Computed values

With DFT-r2SCAN, we obtain for HfCo3B2 [P6/mmm] a compression modulus of 273 GPa.
With DFT-PBE, we obtain for NaCl-type PrP a compression modulus of 76 GPa. Measurements on it find a bulk modulus of 74 GPa (powder, high-pressure synchrotron X-ray diffraction).
With r²SCAN+rVV10, we obtain for RbTlO [C2/m] a compression modulus of 27 GPa.
Calculations on trigonal V$_2$MgN$_4$ [P$\bar{3}$m1] with r²SCAN+rVV10 yield a compression modulus of 145 GPa.
Calculations on hexagonal Ir$_3$LuB$_2$ [P6/mmm] (spin-paired calculation) with DFT-r2SCAN yield a compression modulus of 271 GPa.
With DFT-r2SCAN, we obtain for triclinic TlSbS$_2$ [P$\bar{1}$] a compression modulus of 22 GPa.
Calculations on cubic ThO [Fm$\bar{3}$m] with DFT-r2SCAN yield a compression modulus of 173 GPa.
With r²SCAN+rVV10, we obtain for TlCr3O8 [C2/m] a compression modulus of 39 GPa.
With DFT-r2SCAN, we obtain for cubic SnCuSc [F$\bar{4}$3m] a compression modulus of 94 GPa.
With DFT-r2SCAN, we obtain for tetragonal Ni$_2$Re$_4$Ti$_3$ [I4/mmm] a compression modulus of 255 GPa.
With DFT-r2SCAN, we obtain for gamma-AlTi a compression modulus of 121 GPa. In the lab, AlTi (γ, P4/mmm) shows a bulk modulus of 110 GPa (298 K).
With DFT-PBE, we obtain for hexagonal Os$_2$B$_3$ [P6$_3$/mmc] a compression modulus of 339 GPa. Measurements on Os2B3 (P63/mmc) find a bulk modulus of 396 GPa (equation of state).